MACE-MPA-0 (machine-learned potential) gives Sr2HfRuO6 [I4/m] (remark: without LO-TO splitting) a highest-frequency Γ mode without LO–TO splitting of 730 1/cm.
DFT-PBE predicts that L21 Ru2FeSi (remark: without LO-TO splitting) has a highest-frequency Γ mode without LO–TO splitting of 290 1/cm.
DFT-PBEsol gives wurtzite ZnS [P6_3mc] (under uniaxial strain of +1.6% in the [11-20] direction) (remark: without LO-TO splitting) a highest-frequency Γ mode without LO–TO splitting of 335 1/cm. Measurements on unstrained ZnS (F-43m) find a highest zone-centre phonon of 277 cm⁻¹ (Raman scattering at room temperature).
DFT-PBEsol gives hcp Mg [P6_3/mmc] (-0.8% biaxial strain parallel to (11-20)) (remark: without LO-TO splitting) a highest-frequency Γ mode without LO–TO splitting of 261 1/cm. When unstrained Mg (hcp, P63/mmc) is measured, the highest zone-centre phonon is 241 cm⁻¹ (290 K, Γ3+ mode, from force-constant fit to measured phonon data).
PET-OMat-S (machine-learned potential) predicts that 4H-Cu (under uniaxial strain of +1.5% in the [11-20] direction) (remark: without LO-TO splitting) has a highest-frequency Γ mode without LO–TO splitting of 246 1/cm.
DFT (LDA) predicts that ordered In0.5Al0.5Sb [P3m1] (fixed GaAlSb2 cell) (remark: without LO-TO splitting) has a highest-frequency Γ mode without LO–TO splitting of 348 1/cm.
MACE-MPA-0 (machine-learned potential) gives Pb2TiSnO6 [P4/mmm] (remark: without LO-TO splitting) a highest-frequency Γ mode without LO–TO splitting of 725 1/cm.
SevenNet-l3i5 (machine-learned potential) predicts that NaSr2OsS6 [Fm-3m] (remark: without LO-TO splitting) has a highest-frequency Γ mode without LO–TO splitting of 408 1/cm.
DFT-PBEsol predicts that KNaTaNbO6 [Pmmm] (remark: without LO-TO splitting) has a highest-frequency Γ mode without LO–TO splitting of 902 1/cm.
PET-MAD-S 1.6 (machine-learned potential) predicts that Ta3Al3C5 [P6_3/mmc] (remark: without LO-TO splitting) has a highest-frequency Γ mode without LO–TO splitting of 885 1/cm.
SevenNet-0 (machine-learned potential) gives LiBaBi [P-62m] (+2% [0001] uniaxial strain, lateral dimensions fixed) (remark: without LO-TO splitting) a highest-frequency Γ mode without LO–TO splitting of 191 1/cm.
MACE-MPA-0 (machine-learned potential) gives SnGe3Se2Te2 [C2/m] (remark: without LO-TO splitting) a highest-frequency Γ mode without LO–TO splitting of 155 1/cm.
EAM (force field) gives Fe3PtPd4Ni4 [Pmm2] (remark: without LO-TO splitting) a highest-frequency Γ mode without LO–TO splitting of 282 1/cm.
PET-MAD-S 1.6+D3(BJ) (machine-learned potential) gives InB2AlP4 [Amm2] (+2% uniaxial strain along [001], other dimensions held) (remark: without LO-TO splitting) a highest-frequency Γ mode without LO–TO splitting of 670 1/cm.
MACE-MPA-0 (machine-learned potential) gives Mg3Si2GeAs6 [P31m] (remark: without LO-TO splitting) a highest-frequency Γ mode without LO–TO splitting of 405 1/cm.
GFN1-xTB (tight binding) gives ordered Ge0.375Si0.625 [P3m1] (-1% biaxial strain parallel to (0001)) (remark: without LO-TO splitting) a highest-frequency Γ mode without LO–TO splitting of 453 1/cm.